ThLi2K2S4 [C2/m, #12]
functional: r2SCAN
static dielectric constant: 10.5

Sc2PdAu [Fm-3m]
functional: HSE06
volume: 18.8 A^3/atom

RhTi3 [Pm-3n, #223]
functional: HSE06
calculated E_gap: 0.00 eV

HfPd3Au2 [Cmmm]
functional: SevenNet-l3i5 (machine-learned potential)
formation energy: -0.58 eV/atom

L10 PtV
functional: optB88-vdW
volume: 14.4 A^3/atom
experiment: volume = 14.08 Å³/atom (diffraction)

ScLuSe2O6F2 [Pm, #6]
functional: LC-ωPBE
remark: doubtful: the cell and its end members may not have kept one structure
E_mix (ref. ScSeO3F and LuSeO3F, both P21/m): 14.28 meV/atom

Al2Mo [P4/mmm, #123]
functional: HISS
DOS within ~0.2 eV of EF: 0.273 states/eV per atom
mean carrier speed at the Fermi energy: 3.542 10⁵ m/s

B2 KH, ε_biax = +2.4% in the (001) plane, all other strains zero
functional: r2SCAN
mean clamped-ion dielectric constant: 2.862
directionally averaged long-wavelength refractive index: 1.692
optical birefringence (extraordinary minus ordinary): -0.008
experiment: unstrained KH (Fm-3m): refractive index = 1.453 (at 589 nm, 298 K)

NbGaSr2O6 [I4/m, #87]
functional: LDA
volume: 11.9 A^3/atom

SnNbTi2 [Ama2, #40]
functional: r2SCAN+SOC
DOS within ~0.2 eV of EF: 1.462 states/eV per atom

GaYF6 [Fm-3m, #225], (001) in-plane biaxial strain of -1%
functional: r2SCAN
ρ: 3.455 g/cm^3
average distance from each atom to its closest neighbor: 1.909 Å
d_min(Y–first shell): 2.147 Å
distance from yttrium to the furthest atom in its first coordination sphere: 2.172 Å
out-of-plane strain ε⊥ for the (001) orientation: 0.201 %

Ti3InB [Pm-3m]
functional: r2SCAN
DOS within ~0.2 eV of EF: 0.657 states/eV per atom
isotropically averaged Drude plasma energy: 3.129 eV
product of resistivity and electron mean free path, averaged over directions: 15.18 10⁻¹⁶ Ω m²

BeGePAs [I212121, #24]
functional: optPBE-vdW
effective mass of electrons: 0.33 m_0

Sc2AlN3 [Pmmm]
functional: LAK
calculated E_gap: 1.04 eV

In6P4SbAs [Cm]
functional: r2SCAN
frequency of the lowest Γ-point optical mode (negative values denote imaginary frequencies): 35.82 cm^-1

AlRu [P4/mmm]
functional: PBEsol
volume: 13.2 A^3/atom
experiment: AlRu (Pm-3m): volume = 13.39 Å³/atom (diffraction)